| crystal | symmetry | system | functional | remark | E_vac − E_VBM [eV] | experimental value |
|---|---|---|---|---|---|---|
| rock salt calcium monoselenide | - | (001)-oriented surface, 8.8 Å thick film | PBE+D3 | - | 4.88 | - |
| 4H-zinc monosulfide | - | (112̄0)-oriented surface, 3.8 Å thick film | r2SCAN meta-GGA | - | 6.42 | ZnS (phase not stated): ionisation energy = 7.5 eV (photothreshold) |
| tungsten(IV) sulfide | - | sheet | DFT (PBE) | - | 5.72 | - |
| MgZnSSe | P3m1 | (11-20) surface, 6.1 Å film | HSE06@PBE | - | 6.73 | - |
| Sn₂SSe₃ | Cm, monoclinic | sheet, thickness of 2 layers | HSE06@PBE | doubtful | 6.41 | - |
| YSc₂N₃ | Cmcm, orthorhombic | (001)-oriented surface, 11.7 Å thick film | r²SCAN+D3(BJ)-ATM | - | 3.38 | - |
| zirconium nitride fluoride | F4̄3m, cubic | (110)-oriented surface, 3.6 Å thick film | AM05 | - | 5.49 | - |
| 3R-gallium monoselenide | - | sheet, layer number N = 1 | DFT-LDA | - | 6.08 | GaSe (P-6m2): ionisation energy = 5.4 eV (ultraviolet photoemission in ultrahigh vacuum) |
| dibismuth tritelluride | R3̄m, rhombohedral | sheet, layer number N = 1 | HSE06 hybrid DFT | - | 5.81 | Bi2Te3 (R-3m): ionisation energy = 5.3 eV (photoemission threshold) |
| SnSSe | P3m1, trigonal | sheet, layer number N = 1 | PBE+D3(BJ) | doubtful | 5.97 | - |
| Ga₂PAs | - | (100) film, thickness ≈ 8 Å, indexed as {11-20} in the underlying hexagonal cell | TPSS | - | 5.37 | - |
| cubic gallium monoarsenide | - | (110)-oriented surface, 4.1 Å thick film | rSCAN | - | 5.57 | ionisation energy = 5.56 eV ((110) face) |
| wurtzite zinc telluride | - | (101̄0)-oriented surface, 11.1 Å thick film | PBE+D3(BJ) | - | 5.07 | ZnTe (phase not stated): ionisation energy = 5.76 eV (photothreshold) |
| rock salt gallium mononitride | Fm3̄m, cubic | (001)-oriented surface, 12.8 Å thick film | revPBE+D3(BJ) | - | 4.53 | GaN (P63mc): ionisation energy = 7.5 eV (p-type; sum of electron affinity and band gap) |
| BiSbTe | P3m1, trigonal | (112̄0)-oriented surface, 6.6 Å thick film | DFT (PBEsol) | - | 4.43 | - |
| In₃AsSb₂ | I4̄m2, tetragonal | (100)-oriented surface, 9.2 Å thick film | DFT (PBE) | - | 4.60 | - |
| HfSiC₂ | P3m1, trigonal | (112̄0)-oriented surface, 8.3 Å thick film | HSE06@PBE | - | 4.17 | - |
| Sr3As4 | Fdd2 | (010) surface, 13.3 Å film | HSE06@PBE | - | 3.71 | - |
| monoclinic GaAlO3 | C2/m | (001) surface, 22.2 Å film | HSE06@PBE | - | 8.01 | - |
| NbSiC2 | R3m | (11-20) surface, 6.4 Å film | DFT (PBEsol) | - | 4.15 | - |
| Mg₄H₂O₅ | P3̄m1, trigonal | sheet, thickness of 2 layers | HSE06@PBE | - | 4.98 | - |
| 4H-stannic sulfide | - | sheet, thickness of 2 layers | DFT-LDA | - | 6.78 | SnS2 (P-3m1): ionisation energy = 6.44 eV (single crystal, 300 K, slight surface contamination, possible band bending, XPS) |
| InAlSb2 | P3m1 | (11-20) surface, 6.7 Å film | HSE06@PBE | - | 5.24 | - |
| Mo₂S₂SeTe | Cm, monoclinic | sheet, layer number N = 1 | PBE+D3(BJ) | doubtful | 4.82 | - |
| WMo₂S₆ | Cm, monoclinic | sheet, thickness of 2 layers | HSE06 hybrid DFT | doubtful | 5.82 | - |
| Li₂ReCl₆ | R3̄, rhombohedral | sheet, thickness of 2 layers | HSE06@PBE | - | 7.45 | - |
| ditantalum pentoxide | Cmmm, orthorhombic | (010)-oriented surface, 6.6 Å thick film | revPBE | - | 5.21 | - |
| beta-YPS | C2/m, monoclinic | (110)-oriented surface, 5.4 Å thick film | DFT-LDA | - | 6.43 | - |
| BiInSe₃ | R3m, rhombohedral | sheet, layer number N = 1 | PBEsol+D3(BJ) | doubtful | 6.11 | - |
| MgCdHg₃S₅ | Imm2, orthorhombic | (100)-oriented surface, 8.3 Å thick film | r2SCAN meta-GGA | - | 6.00 | - |
| hafnium(IV) oxide | - | sheet | DFT-LDA | - | 8.25 | - |
| AlSb | F-43m | (110) surface, 4.4 Å film | RPBE | - | 5.22 | ionisation energy = 5.15 eV (single crystal, (110) face, photoelectric threshold) |